Calculated properties

Th2SnC6 in P-3m1 / r2SCAN meta-GGA / volume 15.6 Å³ per atom
tetragonal K2CdGe2F12 in P-4 / r2SCAN meta-GGA / volume 15.6 Å³ per atom
orthorhombic NaCdAs in Pca2_1 / r2SCAN meta-GGA / volume 25.7 Å³ per atom; vs experiment: NaCdAs (Pnma): volume 22.71 Å³/atom (diffraction)
tetragonal Li2PtH4 in I4/mmm / r2SCAN meta-GGA / volume 9.4 Å³ per atom
tetragonal CaYAlO4 in I4mm / r2SCAN meta-GGA / volume 11.2 Å³ per atom
SrNF in C2/m / r2SCAN+rVV10 / volume 15.5 Å³ per atom
NaAg2SbTe4 in P4/mmm / r2SCAN+rVV10 / volume 26.8 Å³ per atom
MgTi4C2S in R-3m / r2SCAN meta-GGA / volume 13.9 Å³ per atom